M06-2X gives CuAuGa2S4 (copper gold gallium sulfide) (I-4) (in the CuAuAl2S4 lattice) a computed band gap Eg of 4.8 eV. HISS gives Mg4TeSe3 (Pm-3m) ((111) biaxial strain, ε∥ = +2%, ε⊥ = 0) a computed band gap Eg of 2.2 eV. LDA predicts that YScSi2 (yttrium scandium silicide) (Amm2) (in the YScGe2 lattice) has a computed band gap Eg of 0.0 eV. vdW-DF2 gives Sc2Ni2Si (scandium nickel silicide) (Immm) a computed band gap Eg of 0.0 eV. HISS gives Hf2ZrTiN2 (hafnium zirconium titanium nitride) (Amm2) a computed band gap Eg of 0.0 eV. HSE12 gives NiAs-type MgSe (biaxially strained by +0.75% in the (0001) plane) a computed band gap Eg of 3.7 eV. In experiments on unstrained MgSe (zinc blende, F-43m), the band gap is 4.05 eV (300 K). M11 predicts that CSi7 (I-42m) has a computed band gap Eg of 5.4 eV. N12-SX gives HfSnO4 (hafnium tin oxide) (Cmmm) a computed band gap Eg of 4.4 eV. N12 predicts that MgZn2O3 (magnesium zinc oxide) (Immm) has a computed band gap Eg of 2.2 eV. As measured, MgZn2O3 (alloy, P63mc) has a band gap of 3.99 eV (film, optical transmission). r2SCAN50 gives AcGaF6 (actinium gallium fluoride) (R-3m) (external pressure of 12 GPa) a computed band gap Eg of 13.4 eV. HSE06 predicts that Mg7CdO8 (R-3m) (on the lattice of Mg7ZnO8) has a computed band gap Eg of 4.4 eV. HSE12s predicts that the Sc-Pd-Hg-Au compound Sc2Pd2HgAu (Amm2) has a computed band gap Eg of 0.0 eV. HSE06 predicts that CuAl7 (Cmmm) has a computed band gap Eg of 0.0 eV. SCAN predicts that InAl5P6 (indium aluminum phosphide) (R3) has a computed band gap Eg of 2.2 eV. r2SCAN+D3(BJ) gives InAlAsP (P2221) a computed band gap Eg of 1.6 eV. M08-SO gives AlGa2NAs2 (Imm2) a computed band gap Eg of 2.5 eV. HSE12s gives ErZrTi2P2 (erbium zirconium titanium phosphide) (I4mm) a computed band gap Eg of 0.0 eV. HSE06 gives Pt3Rh (P-6m2) a computed band gap Eg of 0.0 eV. B1WC predicts that CdHgZn2Se4 (cadmium mercury zinc selenide) (Cm) (uniaxial strain ε = -1% along [100]) has a computed band gap Eg of 1.2 eV. TASK predicts that Rb3TeF (Pm-3m) has a computed band gap Eg of 4.8 eV. HSE06 predicts that Hf2NbTiN2 (hafnium niobium titanium nitride) (Amm2) has a computed band gap Eg of 0.0 eV. HSE06 gives ZrNb3C3 (zirconium niobium carbide) (R3m) (external pressure of 3 GPa) a computed band gap Eg of 0.0 eV. HSE06 predicts that InGaAl2Sb4 (indium gallium aluminum antimonide) (I-4) has a computed band gap Eg of 1.3 eV. PBEsol predicts that the Zn-La-Sn compound ZnLaSn (P4/nmm) (in the MgLaSn lattice) has a computed band gap Eg of 0.0 eV.